Computed values

formula, space group, case, theory, remark, result, measured
WO3, P4/nmm, "neutral W interstitial, 32-atom cell", DFT (LDA), -, largest spin moment on one atom 1.824 μB, -
NaTlO2, "R-3m, #166", "neutral interstitial Cu, 28-atom simulation cell, with respect to the elemental phases", DFT-PBE, -, defect formation energy 1.96 eV, -
CsMn2P2, "I4/mmm, #139", "neutral Mn-site vacancy, supercell of 25 atoms", DFT-r2SCAN, -, density of states within about 0.4 eV of the Fermi level 0.426 states/eV per atom; spin polarisation near the Fermi level -37.92 %; net spin moment of the cell 18.21 μB; largest spin moment on one atom 2.104 μB, -
In2AlAsSb2(11-20) surface, "P3m1, #156", 4.4 Å slab, DFT-PBEsol, -, mean distance to the nearest neighbour 2.609 Å; distance between the film's outermost nuclei 3.145 Å; shortest distance between two atoms 2.408 Å, -
Cs2SnBrI5, I4mm, "neutral Cs vacancy, 36-atom cell, from the pure elements", DFT-r2SCAN, -, defect formation energy 4.77 eV, -
Ru3Pt, "Pm-3m, #221", -, PET-OMat-S (machine-learned potential), -, energy of mixing from Pt and Ru in the Fm-3m structure -12.31 meV/atom, -
In5PAs4, I-4m2, "(100) surface, 4.3 Å film", DFT (LDA), -, electron affinity 3.81 eV, -
AlB2-type YB2, P6/mmm, "neutral C interstitial, under -1% of biaxial strain in the (0001) plane, 36-atom cell", DFT (LDA), -, density of states within about 0.4 eV of the Fermi level 0.318 states/eV per atom, -
HfSnO4, P-421m, -, HSE06@PBE, -, computed band gap 4.06 eV, -
ordered Ta0.5Nb0.5, "Pm-3m, #221", -, PET-OMAD-S (machine-learned potential), -, energy of mixing from Ta and Nb in the Im-3m structure 2.624 meV/atom, -
Mo3Se5Te, "Cm, #8", -, rev-vdW-DF2, -, energy of formation -0.60 eV/atom, -
Ta2NbGe6(001) surface, "C222, #21", 6.7 Å slab, PW91, -, work function 4.34 eV, -
Zn2InGa3O8, Cm, -, DFT-PBE, -, mean distance from Ga to its 5 nearest neighbours 1.992 Å, -
rock salt AlN, -, "In-on-Al substitution, 1 out of 27", DFT-PBEsol, -, lattice constant a 4.074 Å; mean distance from the doped site to its 6 nearest neighbours 2.150 Å; change in volume per atom 2.186 %, -
Mg2AsCl(11-20) surface, "R3m, #160", 8.7 Å slab, DFT-PBEsol, -, mean distance to the nearest neighbour 2.474 Å; distance between the film's outermost nuclei 7.515 Å; shortest distance between two atoms 2.376 Å, -
RuPtNi4Si6, "I-42m, #121", -, DFT-r2SCAN, -, volume 13.4 Å³/atom, -
Mn2RuPtP2, "Pmn21, #31", "Co-on-Mn substitution (3-fold site), doped with 25% cobalt", DFT-PBE, -, density of states within about 0.4 eV of the Fermi level 0.498 states/eV per atom; spin polarisation near the Fermi level -23.47 %; net spin moment of the cell 10.12 μB; largest spin moment on one atom 3.071 μB, -
CuPt-ordered Ga0.5Al0.5As, -, "Si-on-Al substitution, 1 out of 7", PET-OMAD-S (machine-learned potential), -, substitution energy 0.91 eV, -
AlB2P2Sb(11-20) surface, "P3m1, #156", 7.2 Å slab, DFT-PBE, -, computed smallest direct gap 0.626 eV, -
alumotantite (AlTaO4), -, "neutral Ta-site vacancy, supercell of 48 atoms", DFT-r2SCAN, -, mean outward shift of the defect site's first shell of neighbours 0.143 Å; largest shift of a host atom 0.290 Å, -
ε-In2S3, -, -, DFT-PBEsol, -, lattice constant a 6.568 Å; lattice constant c 17.59 Å; density 4.939 g/cm³; mean distance to the nearest neighbour 2.556 Å; shortest distance between two atoms 2.556 Å, "a = 6.561, c = 17.57 Å (diffraction); In2S3 (I41/amd): density 4.63 g/cm³"
rock-salt TiN, Fm-3m, -, DFT-PBEsol, -, density of states within about 0.2 eV of the Fermi level 0.403 states/eV per atom; mean Fermi velocity 7.316 10⁵ m/s, -
η-AuSn4(001) surface, "Ccce, #68", 6.6 Å slab, DFT-PBE, -, mean distance to the nearest neighbour 2.741 Å; distance between the film's outermost nuclei 4.789 Å; shortest distance between two atoms 2.725 Å, -
Na2CoRuO4(010) surface, "C2/m, #12", 6.1 Å slab, PET-OMat-S (machine-learned potential), -, surface energy 1.13 J/m2, -
Ga3P2As, "Cm, #8", "neutral Ga-site vacancy (site 4 of 6), supercell of 36 atoms", DFT-PBEsol, doubtful, net spin moment of the cell 0.497 μB; largest spin moment on one atom 0.054 μB, -
WTiSe2Te2, P-6m2, -, rev-vdW-DF2, -, density of states within about 0.4 eV of the Fermi level 0.500 states/eV per atom, -
MgZrN2(11-20) surface, "R-3m, #166", 9.7 Å slab, DFT-HSE06, -, computed band gap 2.35 eV, -
WS2, -, "As-on-S substitution in a sheet, 1 out of 24", DFT-PBEsol, -, lattice constant a 3.148 Å; height between the outermost atoms 3.382 Å; mean distance from the doped site to its 3 nearest neighbours 2.562 Å; change in area per atom 0.118 %, -
TiSiC2, P3m1, "(11-20) surface, 8.0 Å film", DFT-r2SCAN, -, ionization energy 4.21 eV, -
ordered Bi2Te0.25Se0.75, "P3m1, #156", "Sn-on-Bi substitution (site 6 of 8), 1 out of 32", PBE+D3(BJ), -, density of states within about 0.4 eV of the Fermi level 0.448 states/eV per atom, -
ZrCo6Ge6, "P6/mmm, #191", -, DFT-PBE, -, energy of formation -0.32 eV/atom, -
WMoCuAl5, "P4/mmm, #123", "Pt-on-Cu substitution, 1 out of 4", DFT-PBE, -, density of states within about 0.4 eV of the Fermi level 0.287 states/eV per atom, -